crystal & space group & system & theory & remark & result & experiment \\
\hline
Sc$_{3}$CoC$_{4}$ & Immm & - & GGA-PBE & - & V/N 11.1 A^3/atom & volume = 11.11 Å³/atom (293 K, diffraction) \\
YCd$_{2}$ & I4/mmm & - & r2SCAN meta-GGA & - & V/N 24.1 A^3/atom & YCd2 (P-3m1): volume = 24.09 Å³/atom (diffraction) \\
RhPtAg$_{2}$Cd$_{4}$ & P4/mmm & - & r2SCAN+rVV10 & - & density 11.60 g cm⁻³; E$_{compound}$ − E$_{competing}$ phases 10 meV atom⁻¹; E$_{coh}$ 3.14 eV per atom; density of states at the Fermi level 0.37 per eV per atom & - \\
Na2Se & Pnma & - & HSE06 hybrid DFT & - & calculated minimum direct band gap 2.66 eV & - \\
RbAg4Sb2 & R-3m & - & r2SCAN meta-GGA & - & heat of formation -0.18 eV per atom & - \\
Ni4GaSi & P21/m & - & r2SCAN meta-GGA & - & V/N 11.0 A^3/atom & - \\
Ta2CrB2 & P4/mbm & - & r2SCAN meta-GGA & - & heat of formation -0.73 eV per atom & - \\
NaCoSnO$_{4}$ & P$\bar{6}$ & - & r2SCAN meta-GGA & - & V/N 10.5 A^3/atom & - \\
ordered MgHf$_{0.5}$Ti$_{0.5}$N$_{2}$ & R$\bar{3}$m & - & HSE06 hybrid DFT & - & V/N 10.5 A^3/atom & - \\
anti-Ruddlesden-Popper Sr4P2O & I4/mmm & - & GGA-PBE & - & density 3.81 g cm⁻³; E$_{compound}$ − E$_{competing}$ phases -16 meV atom⁻¹; E$_{coh}$ 3.92 eV per atom & - \\
BaMnS2 & P4/nmm & - & r2SCAN+rVV10 & - & calculated band-gap energy 1.28 eV & - \\
Fe$_{5}$O$_{8}$ & C2 & - & r2SCAN meta-GGA & - & density 4.88 g cm⁻³; E$_{compound}$ − E$_{competing}$ phases 136 meV atom⁻¹; E$_{coh}$ 5.03 eV per atom & - \\
Ca$_{2}$Ni$_{3}$O$_{6}$ & C2/m & - & r2SCAN+U & the magnetic order is undecided & largest site-resolved magnetic moment 1.67 Bohr magnetons; net magnetization 0.00 T; energy gain of the FM state over the most stable alternative spin configuration 0.0 meV per magnetic atom & - \\
MnTiCl$_{5}$ & P2/c & - & r2SCAN+U & the magnetic order is undecided & net magnetic moment μ 0.86 Bohr magnetons per atom & - \\
NaBeAlP$_{2}$ & P2/m & - & HSE06 hybrid DFT & - & calculated minimum direct band gap 2.24 eV; density 2.26 g cm⁻³; E$_{compound}$ − E$_{competing}$ phases 2 meV atom⁻¹ & - \\
LiCeOsSi$_{2}$ & P4/nmm & - & r2SCAN meta-GGA & - & largest site-resolved magnetic moment 0.76 Bohr magnetons; net magnetization 0.11 T; modulus of the electron spin polarization P(E$_{F}$) 21 %; energy gain of the FM state over the most stable alternative spin configuration 0.0 meV per magnetic atom & - \\
RbNbO$_{3}$ (rubidium niobate) & P$\bar{1}$ & - & r2SCAN meta-GGA & - & heat of formation -2.73 eV per atom & - \\
Rh$_{3}$Pt & I4/mmm & - & r2SCAN meta-GGA & - & heat of formation -0.02 eV per atom & - \\
TlAg$_{5}$Se$_{3}$ & P4/nbm & - & HSE06 hybrid DFT & - & calculated minimum direct band gap 0.58 eV & - \\
IrSbS & P21/c & no spin & r2SCAN meta-GGA & - & V/N 19.3 A^3/atom & IrSbS (Pca21): volume = 18.23 Å³/atom (diffraction) \\
CaIn$_{2}$As$_{2}$ & P6$_{3}$/mmc & - & r2SCAN+rVV10 & - & bulk modulus B 55 GPa & - \\
AlVO4 & F-43m & - & r2SCAN meta-GGA & - & heat of formation -2.82 eV per atom & - \\
Ta$_{4}$TeBr & P4mm & - & r2SCAN+rVV10 & - & V/N 21.1 A^3/atom & - \\
LiInSi$_{2}$O$_{6}$ pyroxene & - & - & HSE06 hybrid DFT & - & calculated band-gap energy 5.68 eV & - \\